First-principles data

Q: What does PET-OMAD-S (machine-learned potential) give for the (100) surface plane of orthorhombic titanium monosilicide in Cmmm (5.5 Å slab)?
A: The surface energy is 1.7 J/m2.

Task: estimate the r2SCAN+rVV10 result for Sᵢ× in monoclinic Cr1 K1 P2 S7 in C2 (33-atom supercell, elemental reference states) (remark: doubtful: it includes the strain energy of another functional's geometry).
Answer: defect formation energy 0.5 eV

Task: estimate the PBE result for Hf3Ru3BiP2 in P-6.
Answer: computed band gap 0.0 eV

In experiments on Si3N4 (amorphous), the electron affinity is 2 eV.
Q: What does LDA give for the (0001) surface plane of β-silicon nitride in P6₃/m (5.8 Å slab)?
A: The electron affinity is 4.1 eV.

Q: What does LDA give for the (112̄0) surface plane of trigonal C1 Ge1 Pb1 Si1 in P3m1 (3.8 Å slab)?
A: The electron affinity is 4.1 eV.

Q: What does SCAN give for rhombohedral Hg1 S3 Zr1 in R3̄c?
A: The energy of formation is -1.1 eV/atom.

Q: What does HSE06@PBE give for a nanosheet of rhombohedral Ga1 In1 S2 in R3m (3L) (remark: doubtful)?
A: The ionization energy is 6.7 eV.

Q: What does LDA give for a nanosheet of trigonal Se1 Sn1 Te1 in P3m1 (1L) (remark: doubtful)?
A: The work function is 5.2 eV.

Task: estimate the PBE result for MnCoPd2 in Pmmm.
Answer: density of states within about 0.2 eV of the Fermi level 0.835 states/eV per atom, mean Fermi velocity 3.009 10⁵ m/s, spin polarisation near the Fermi level -62.86 %, largest spin moment on one atom 3.738 μB, shear modulus (Hill average) 66.85 GPa and Young's modulus (Hill average) 174.8 GPa

As measured, bulk Sn (Fd-3m) has a band gap of 0 eV (at an unstated temperature).
Task: estimate the PBE result for the (111) surface plane of diamond cubic tin (7.5 Å layer with hydrogen surface passivation).
Answer: computed smallest direct gap 0.390 eV

Q: What does r2SCAN give for HfMoNi2Si8 in P2/m (remark: doubtful: it includes the strain energy of another functional's geometry)?
A: The energy of formation is -0.2 eV/atom.

When LiF (Fm-3m) is measured, the volume is 8.17 Å³/atom (diffraction).
Task: estimate the r2SCAN+D3(BJ)-ATM result for LiF in Fm-3m.
Answer: volume 8 Å³/atom

Task: estimate the PBE result for the (100) surface plane of monoclinic Ga2 Sc1 Si2 Ta1 in C2 (4.5 Å slab).
Answer: surface energy 1.2 J/m2

As measured, bulk CsI (Pm-3m) has a band gap of 6.37 eV.
Task: estimate the rSCAN result for the (110) surface plane of B2 cesium iodide (19.1 Å slab).
Answer: computed smallest direct gap 4.139 eV

Q: What does LDA give for V_Ga× in rhombohedral Al3 Ga1 O6 in R3 (supercell of 40 atoms)?
A: The net spin moment of the cell is 3 μB and the largest spin moment on one atom is 0.422 μB.

Q: What does PBE give for the (112̄0) surface plane of hexagonal N2 Ta1 W1 in P6̄m2 (7.3 Å slab)?
A: The surface energy is 2.1 J/m2.

Task: estimate the RPBE result for the (001) surface plane of monoclinic Ge1 Si1 Ti1 in C2/c (4.4 Å slab) (remark: doubtful: it includes the strain energy of another functional's geometry).
Answer: surface energy 1.4 J/m2

Task: estimate the HSE06@PBE result for V_Se× in a sheet of Se1 Te1 W1 (supercell of 36 atoms) (remark: doubtful).
Answer: ionization energy 5.5 eV

Task: estimate the LDA result for the (11-20) surface of Al2PAs in R3m (7.9 Å film).
Answer: ionization energy 5.7 eV

Q: What does r2SCAN give for the (010) surface plane of monoclinic Hf1 Pt2 Se5 Te1 in Cm (7.5 Å slab)?
A: The ionization energy is 5.4 eV.

Task: estimate the PBE result for V_In× in trigonal indium(III) antimonide in P3m1 (supercell of 36 atoms) (remark: doubtful: the moment doesn't fit the electron count, so bands are partly filled on this k-mesh).
Answer: net spin moment of the cell 0.835 μB and largest spin moment on one atom 0.043 μB

Task: estimate the PBEsol result for the (001) surface plane of rock-salt scandium mononitride (17.9 Å slab).
Answer: density of states within about 0.2 eV of the Fermi level 0.022 states/eV per atom

Task: estimate the PBE+D3(BJ) result for monoclinic C1 I1 Y1 in C2/m.
Answer: energy of formation -1.1 eV/atom

Q: What does r2SCAN give for the (112̄0) surface plane of rhombohedral I2 K1 Na1 in R3̄m (9.4 Å slab)?
A: The ionization energy is 5.8 eV.